Within PET-MAD-S 1.6 (machine-learned potential), PbSi3C2Ge2 (Cmm2) is found to have a bulk modulus K of 93 GPa.

Within PBEsol, K2ClBr (R-3m) is found to have an a of 4.522 Å, a lattice parameter c of 22.21 Å, a density ρ of 2.451 g/cc and an average nearest-neighbor distance of 3.176 Å.

Nb2S5 (Cmmm) was studied in PBE, where its mean atomic volume equals 25 A^3/atom.

Zr3TiO8 (Amm2) was studied in SevenNet-0 (machine-learned potential), where its mean atomic volume equals 11 A^3/atom.

Within LDA, 3R-MoTe2 (remark: doubtful) is found to have a harmonic average of the effective mass of holes over crystal directions of 1.562 mₑ.

Within PBEsol, AlGa3As4 (Cm) (-0.5% biaxial strain in the (001) plane) (remark: without LO-TO splitting) is found to have a highest Γ-point phonon frequency of 361 1/cm.

Within PBEsol, TiOF2 (P4/mmm) (at 4.5 GPa) is found to have a harmonic average of the effective mass of holes over crystal directions of 0.518 mₑ.

Rh (Fm-3m) was studied in SCAN, where its elastic stiffness constant C44 equals 183.8 GPa, its direction-averaged Drude plasma frequency equals 10.43 eV, its bulk resistivity × MFP, directional mean equals 3.251 10⁻¹⁶ Ω m², its ν_H equals 0.251, its polycrystalline longitudinal elastic wave velocity v_l equals 6.286 km/s and its isotropic aggregate V_S equals 3.623 km/s. In experiments on Rh (Fm-3m), the C44 is 184.1 GPa (single crystal, 300 K), the plasma energy is 4.16 eV (from infrared Drude fit, optical), the Poisson's ratio is 0.26 (fcc, 293 K), the longitudinal speed of sound is 6190 m/s (fcc, 293 K) and the transverse speed of sound is 3465 m/s (polycrystal, 293 K). In experiments on Rh (Fm-3m), the product of resistivity and mean free path is 4.5 10⁻¹⁶ Ω m² (film, by Fuchs' model, Fuchs-Sondheimer fit of resistivity against thickness).

Within WC, Ge3Si5 (P3m1) (-1% biaxial strain in the (0001) plane) is found to have a calculated band gap E_g of 0.3 eV.

Sn2Si3Ge5 (Imm2) (-1.5% uniaxial strain along [010]) was studied in vdW-DF-cx, where its mean atomic volume equals 24 A^3/atom.

ZrHfO4 (Pmmn) (-0.8% uniaxial strain along [100]) was studied in PBEsol, where its distance from zirconium to the furthest atom in its first coordination sphere equals 2.076 Å and its mean ε_trans equals 0.277 %.

K2TaNbO6 (Fm-3m) (at 7.5 GPa) was studied in GW (G₀W₀@PBE), where its calculated minimum vertical band gap equals 3.110 eV.

Within AM05, face-centered cubic Pd is found to have a bulk modulus K of 205 GPa. When it is measured, the bulk modulus is 184 GPa (fcc).

Within PBEsol, Co3PtSi4 (Amm2) is found to have a calculated band gap E_g of 0.0 eV.

Ni3Nb2Ge (P6_3/mmc) was studied in PBE, where its mean atomic volume equals 14 A^3/atom.

TiSnBa2O6 (P4/mmm) was studied in WC, where its calculated band gap E_g equals 1.6 eV.